| Formula | Space group | Case | Method | Remark | Result | measured |
|---|---|---|---|---|---|---|
| SrZrZn<sub>6</sub>Ge<sub>3</sub> (strontium zirconium zinc germanide) | P-6 | - | DFT-PBEsol | - | cell volume per atom 17.6 Å³ per atom | - |
| Ca<sub>3</sub>FeGaO<sub>6</sub> (calcium iron gallium oxide) | R-3c | - | PBE+U | - | calculated band gap on the k-point mesh, which may exceed the true gap (0 if below 0.1 eV) 2.62 eV | - |
| Ni<sub>2</sub>GeSi | P2<sub>1</sub>/m | -2.4% uniaxial strain along [100] | DFT-PBEsol | - | cell volume per atom 12.4 Å³ per atom | - |
| WO<sub>3</sub> (tungsten oxide) | Pm-3m | +1.6% biaxial strain in the (110) plane | PBE+rVV10L | - | lowest zone-center optical phonon frequency (negative if imaginary) -343.2 cm⁻¹ | - |
| GeBi<sub>2</sub>Se<sub>2</sub>Te<sub>2</sub> | - | 2D slab | DFT (r2SCAN) | doubtful | IP 6.12 eV | - |
| h-BN | P63/mmc | +1% biaxial strain in the (0001) plane | GW (G0W0 from LDA) | - | calculated bandgap 4.81 eV | unstrained BN (hexagonal, P63/mmc): band gap = 5.9 eV |
| AlB<sub>3</sub>N<sub>2</sub>As<sub>2</sub> | Pmm2 | at 2 GPa | DFT (LDA) | - | calculated bandgap 0.34 eV | - |
| 4H-Si | P6<sub>3</sub>/mmc | - | GFN1-xTB (tight binding) | - | cell volume per atom 22.0 Å³ per atom | Si (Fd-3m): volume = 20.02 Å³/atom (300 K, diffraction) |
| orthorhombic PtSi | Pnma | +1.5% shear strain between [001] and [100] | DFT (r2SCAN) | - | density of electronic states g(E) within roughly 0.2 eV on either side of the Fermi level 0.220 states/eV per atom | - |
| rhombohedral KNbO3 | R3m | - | DFT (LDA) | - | calculated min. direct gap 3.254 eV | - |
| TiSiS<sub>4</sub> | P-4m2 | - | r2SCAN+rVV10 | - | calculated bandgap 0.96 eV | - |
| InGa<sub>2</sub>B<sub>3</sub>N<sub>6</sub> | P3m1 | at 3 GPa | PET-MAD-S 1.6 (machine-learned potential) | - | cell volume per atom 9.1 Å³ per atom | - |
| ZrO2 | I41/amd | on the lattice of TiO2 | DFT-PBE | - | lowest zone-center optical phonon frequency (negative if imaginary) -197.2 cm⁻¹ | - |
| Ir₂PtRuSi₄ | Pm | - | vdW-DF-C09 | - | ΔH<sub>f</sub> -0.65 eV/atom | - |
| Hf<sub>2</sub>SnSiO<sub>8</sub> | Cmm2 | - | MACE-MPA-0 (machine-learned potential) | - | cell volume per atom 11.4 Å³ per atom | - |
| ZrTiN2 | P3m1 | - | DFT-PBEsol | - | ΔH<sub>f</sub> -1.98 eV/atom | - |
| zincblende GaBi | F-43m | - | DFT-PBEsol | without LO-TO splitting | top zone-centre optical mode 179 cm⁻¹ | - |
| TlGaPAs | Pmm2 | +1.5% biaxial strain in the (001) plane, other dimensions held | MACE-MPA-0 (machine-learned potential) | without LO-TO splitting | top zone-centre optical mode 266 cm⁻¹ | - |
| Li<sub>2</sub>O (lithium oxide) | Pn-3m | - | GW (G0W0 from PBEsol) | - | calculated bandgap 4.44 eV | Li2O (Fm-3m): band gap = 8.0 eV |
| ZrWSiN | R3m | - | WC | - | ΔH<sub>f</sub> -0.65 eV/atom | - |
| ZrN (zirconium nitride) | P6<sub>3</sub>/mmc | - | DFT (LDA) | - | cell volume per atom 11.7 Å³ per atom | ZrN (Fm-3m): volume = 11.99 Å³/atom (diffraction) |
| Y<sub>2</sub>AlVO<sub>7</sub> (yttrium aluminum vanadium oxide) | Cm | - | DFT-PBEsol | - | ΔH<sub>f</sub> -3.17 eV/atom | - |
| MgZn<sub>3</sub>O<sub>4</sub> (magnesium zinc oxide) | R3m | +1% uniaxial strain along [1-100] | DFT-PBEsol | - | harmonic average of the effective mass of holes over crystal directions 0.561 m0; total energy per atom referenced to zero strain 0.389 meV per atom; σ (uniaxial, tension positive) 1.167 GPa | - |
| LaYAl<sub>2</sub>O<sub>6</sub> (lanthanum yttrium aluminum oxide) | P4/mmm | -1.6% uniaxial strain along [001] | PBE0@PBE | - | calculated bandgap 5.43 eV | - |